Calculated properties

crystal	symmetry	system	theory	remark	result	experiment
SnZrLaKO₆	#139	-	GGA-PBE	-	B_0 151 GPa	-
InP	-	(110) slab, slab thickness = 10.4 Å	GGA-PBEsol	-	E_vac − E_CBM 4.21 eV	electron affinity 4.4 eV ((110) face, derived from the photoelectric threshold)
In2Ga3P5	Cm	(010) surface, 4.0 Å film	GGA-PBE	-	surface energy per unit area 0.50 J m⁻²	-
ordered InSe₀.₅S₀.₅	#160	2D form, 3 layers thick	BLYP+D3(BJ)	-	cleavage energy E_cl 0.58 J m⁻²	-
wurtzite AlSb	#186	(101̄0) slab, slab thickness = 11.3 Å	AM05	-	ionization energy 4.67 eV	AlSb (F-43m): ionisation energy 5.2 eV
A15 GaMo₃	#223	germanium dopant on a gallium site (Ge_{Ga}), substituted fraction x = 1/8	GGA-PBEsol	-	substitution energy -0.11 eV	-
Al₃P₂As	#156	neutral vacant arsenic site (Vac_{As}), calculated in a cell of 24 atoms	GGA-PBE	doubtful: the moment doesn't fit the electron count, so bands are partly filled on this k-mesh	total spin moment per cell 0.778 μB; largest atomic spin magnetic moment 0.038 μB	-
bcc In	-	(001) slab, slab thickness = 9.3 Å	GGA-PBEsol	-	electron work function 3.95 eV	In (tetragonal, In type, I4/mmm): work function 4.08 eV
NbTa₂C₃	#164	(101̄0) slab, slab thickness = 8.2 Å	DFT-LDA	-	calculated band gap E_g 0.00 eV	-
NbTi	#65	(100) slab, slab thickness = 4.9 Å	revPBE+SOC	-	electron work function 3.37 eV	-
delta-TiH₂	-	(110) slab, slab thickness = 4.7 Å	GGA-PBE	-	vertical distance between the film's topmost and bottommost nuclei 3.284 angstrom; minimum distance between any two atoms 1.794 angstrom	-
Li4Au2GaAs	R3m	neutral Ga vacancy, 32-atom cell	r²SCAN	-	density of electronic states g(E) within roughly 0.4 eV on either side of the Fermi level 0.207 states/eV per atom	-
AlVLi₂O₄	#10	neutral lithium on the aluminum site (Li_{Al}), calculated in a cell of 32 atoms	GGA-PBE	-	total spin moment per cell 6 μB; largest atomic spin magnetic moment 1.366 μB	-
W2GeSi3	Amm2	(010) surface, 9.2 Å film	GGA-PBEsol	doubtful: it includes the strain energy of another functional's geometry	surface energy per unit area 2.35 J m⁻²	-
HgMgSeTe	#160	-	GGA-PBEsol	-	elastic constant C13 27.51 GPa; elastic constant C33 60.83 GPa; elastic constant C44 11.17 GPa; ν_H 0.354	-
LiTaO3	Cmcm	(010) surface, 15.1 Å film	PET-OMat-S+D3(BJ) (machine-learned potential)	-	surface energy per unit area 2.93 J m⁻²	-